First-principles data

[MACE-MPA-0 (machine-learned potential)] SnSi (Imm2): VRH shear modulus G = 18.18 GPa, VRH Young's modulus = 49.20 GPa, ΔE_mix vs. I4/mmm Si and I4/mmm Sn = 124.6 meV/atom
[PET-OMat-S (machine-learned potential)] Ca3Ag3AsP2 (P-62c): VRH shear modulus G = 37.90 GPa, VRH Young's modulus = 94.90 GPa, Γ-point frequency of the computational cell's topmost phonon branch = 252.6 cm^-1, ΔH_mix relative to CaAgP (P-62m) and CaAgAs (P-62m) = 4.292 meV/atom
[MACE-MPA-0 (machine-learned potential)] ordered In0.5Ga1.5BP3 (C2): VRH shear modulus G = 41.58 GPa, VRH Young's modulus = 106.0 GPa, Γ-point frequency of the computational cell's topmost phonon branch = 479.6 cm^-1, Poisson's ratio from the Hill-averaged bulk and shear moduli = 0.275, empirical-model Hv = 6.279 GPa, longitudinal wave speed cL in a polycrystal = 5.739 km s⁻¹
[MACE-MPA-0 (machine-learned potential)] cubic perovskite CaSnO3: VRH shear modulus G = 83.07 GPa, VRH Young's modulus = 210.4 GPa, elastic constant C11 = 288.8 GPa, elastic constant C12 = 80.48 GPa, elastic constant C44 = 71.37 GPa, Poisson's ratio from the Hill-averaged bulk and shear moduli = 0.266; vs measured: CaSnO3 (Pnma): shear modulus = 89.3 GPa (powder, ultrasonic interferometry)
[r²SCAN] cubic CdTe (F-43m): VRH shear modulus G = 14.08 GPa, VRH Young's modulus = 37.84 GPa, elastic constant C11 = 51.59 GPa, elastic constant C12 = 34.71 GPa, elastic constant C44 = 19.85 GPa, Poisson's ratio from the Hill-averaged bulk and shear moduli = 0.344; vs measured: shear modulus = 14.2 GPa, Young's modulus = 38.4 GPa, C11 = 53.3 GPa (single crystal, 293 K, ultrasonic), C12 = 36.5 GPa (single crystal, 293 K, ultrasonic), C44 = 19.6 GPa (zinc blende), Poisson's ratio = 0.4
[GFN1-xTB (tight binding)] Ga8AlInAs10 (P-4): VRH shear modulus G = 25.85 GPa, VRH Young's modulus = 67.55 GPa, Γ-point frequency of the computational cell's topmost phonon branch = 312.0 cm^-1, ΔH_mix relative to Ga4AlAs5 (I-4) and Ga4InAs5 (I-4) = -5.030 meV/atom
[PET-OMat-S (machine-learned potential)] Cd6Te4SSe (Cm): VRH shear modulus G = 13.25 GPa, VRH Young's modulus = 35.62 GPa, Γ-point frequency of the computational cell's topmost phonon branch = 233.9 cm^-1, ΔH_mix relative to Cd6S5Se (Cm) and Cd6Te5Se (Cm) = 10.80 meV/atom
[GGA-PBE] ordered HgTe0.25Se0.75 (P-43m) (remark: doubtful): VRH shear modulus G = 11.35 GPa, VRH Young's modulus = 31.12 GPa, Poisson's ratio from the Hill-averaged bulk and shear moduli = 0.370, longitudinal wave speed cL in a polycrystal = 2.708 km s⁻¹, aggregate shear-wave velocity VS = 1.228 km s⁻¹, θD from the mean sound velocity = 129.6 K
[PET-OMat-S (machine-learned potential)] AgSb (P4/mmm): VRH shear modulus G = 8.24 GPa, VRH Young's modulus = 23.71 GPa
[MACE-MPA-0 (machine-learned potential)] SnGe2SiO8 (Imm2): VRH shear modulus G = 121.5 GPa, VRH Young's modulus = 305.9 GPa, Poisson's ratio from the Hill-averaged bulk and shear moduli = 0.259, longitudinal wave speed cL in a polycrystal = 8.008 km s⁻¹, aggregate shear-wave velocity VS = 4.569 km s⁻¹, θD from the mean sound velocity = 702.0 K
[PET-OMat-S (machine-learned potential)] ordered In0.5Ga0.5P0.25Sb0.125As0.625 (Fmm2): VRH shear modulus G = 30.09 GPa, VRH Young's modulus = 75.95 GPa, Γ-point frequency of the computational cell's topmost phonon branch = 308.5 cm^-1, ΔH_mix relative to In2Ga2PAs3 (Pmm2) and In2Ga2PSb3 (Pmm2) = 5.630 meV/atom
[SevenNet-l3i5 (machine-learned potential)] Al6As2PSb3 (Cm): VRH shear modulus G = 24.33 GPa, VRH Young's modulus = 63.93 GPa, Γ-point frequency of the computational cell's topmost phonon branch = 361.2 cm^-1, ΔH_mix relative to Al2AsSb (R3m) and Al2PSb (R3m) = -0.629 meV/atom
[PET-OMat-S (machine-learned potential)] CoNi3Al4 (Im-3m): VRH shear modulus G = 68.25 GPa, VRH Young's modulus = 179.1 GPa, ΔH_mix relative to CoAl (Pm-3m) and NiAl (Pm-3m) = 13.13 meV/atom, Poisson's ratio from the Hill-averaged bulk and shear moduli = 0.312, longitudinal wave speed cL in a polycrystal = 6.476 km s⁻¹, aggregate shear-wave velocity VS = 3.384 km s⁻¹
[MACE-MPA-0 (machine-learned potential)] TaVWSi6 (I4mm): VRH shear modulus G = 140.6 GPa, VRH Young's modulus = 349.4 GPa, elastic constant C11 = 346.8 GPa, elastic constant C12 = 175.2 GPa, elastic constant C13 = 120.1 GPa, elastic constant C33 = 521.6 GPa
[PET-OMat-S (machine-learned potential)] YMn2GeC (Cmcm): VRH shear modulus G = 70.09 GPa, VRH Young's modulus = 179.3 GPa
[PET-OMat-S (machine-learned potential)] TaNbMo3 (R3m): VRH shear modulus G = 82.47 GPa, VRH Young's modulus = 220.5 GPa, elastic constant C11 = 331.6 GPa, elastic constant C12 = 166.4 GPa, elastic constant C13 = 182.2 GPa, elastic constant C33 = 300.2 GPa